Calculated properties

[DFT (PBEsol)] Zn2IrFe2RuTi2 [#115]: average DOS within approximately ±0.4 eV of the Fermi level = 0.951 states/eV per atom, spin polarization P close to the Fermi level = -59.91 %, largest atomic spin magnetic moment = 1.597 Bohr magnetons
[r2SCAN meta-GGA] Sn4Al2Sr3 [#12], (010) facet, 9.1 Å thick film: surface energy σ = 0.8 J m⁻²
[DFT (PBEsol)] Sc3SiC [#221], neutral interstitial O atom, supercell of 40 atoms (remark: doubtful: the cells may differ in a second way, such as a distortion that only some of them made, so their differences needn't come from the stated change): average DOS within approximately ±0.4 eV of the Fermi level = 0.470 states/eV per atom
[HSE06 hybrid DFT] SrRh2SiGe [P4/nmm], (110) surface, 8.5 Å film (remark: doubtful: it includes the strain energy of another functional's geometry): surface energy σ = 1.1 J m⁻²
[MACE-MPA-0 (machine-learned potential)] Ni2V [#12]: average volume per atom = 12 A^3/atom; vs lab value: Ni2V (Immm): volume = 11.57 Å³/atom (diffraction)
[DFT-LDA] Bi2RuZr6 [#157], Sc-for-Zr substitution (13-fold site), on 1 of 18 sublattice sites: average DOS within approximately ±0.4 eV of the Fermi level = 0.935 states/eV per atom
[BEEF-vdW] InTi3N [#65], neutral N vacancy, supercell of 30 atoms: average DOS within approximately ±0.4 eV of the Fermi level = 0.799 states/eV per atom
[r2SCAN meta-GGA] Ga2Co2Sr [#139], neutral antisite Co on the Ga sublattice, supercell of 25 atoms: average outward displacement of the defect's nearest neighbors = -0.385 Å, largest atomic shift in the host crystal = 0.394 Å